First-principles data

1. In2AlN3 (P-3m1): DD-r²SCANH calculated smallest direct gap 2.462 eV
2. ZnMgNa$_{2}$STe$_{2}$ (Cm): DSH+SOC calculated smallest direct gap 3.259 eV
3. Hg$_{6}$S$_{5}$Se (C222): HSE calculated smallest direct gap 0.271 eV
4. Cd$_{4}$MgSe$_{3}$Te$_{2}$ (R3m): B3LYP calculated smallest direct gap 1.339 eV
5. TlMgRbF$_{4}$ (I4mm): r²SCAN calculated smallest direct gap 4.658 eV
6. ScLuO$_{2}$BrCl (Pmm2): HSE06+D3 calculated smallest direct gap 5.141 eV
7. PdSrCl$_{6}$ (R$\bar{3}$): HSE calculated smallest direct gap 2.548 eV
8. CaSrNBr (P$\bar{3}$m1), on the lattice of SrCaNI: HSE calculated smallest direct gap 2.787 eV
9. high-pressure rhombohedral KO$_{3}$Cl: RS-DDH calculated smallest direct gap 8.950 eV [observed: KO3Cl (P21/m): band gap 8.0 eV (reflection and photoemission yield spectra)]
10. Bi$_{4}$MgO$_{8}$ (P$\bar{1}$), -2% biaxial strain in the (001) plane: HISS calculated smallest direct gap 2.876 eV, E$_{strain}$ 7.225 meV atom⁻¹, mean biaxial stress (tension positive) -3.973 GPa
11. Cs5H3F2 (C2/m), +1.2% biaxial strain in the (001) plane: r²SCAN+D4 calculated smallest direct gap 3.264 eV
12. C$_{2}$HgN$_{2}$S$_{2}$ (P2$_{1}$/c): MN12-SX calculated smallest direct gap 3.829 eV